First-principles data

NaLiGeTeO6 (R3), +2% biaxial strain in the (0001) plane | PBE0 | calculated band gap 5.5 eV
Mn3FeCo2Ni6 (Pmm2), +2% biaxial strain in the (001) plane | HSE06 hybrid DFT | calculated band gap 0.0 eV
B20 CoGe (P213) | BLYP | calculated band gap 0.0 eV [experiment: band gap = 0 eV (metallic, no gap)]
tetragonal GaNi5P (P4/mmm), (100)-plane biaxial strain: -1% | HSE03 | calculated band gap 0.0 eV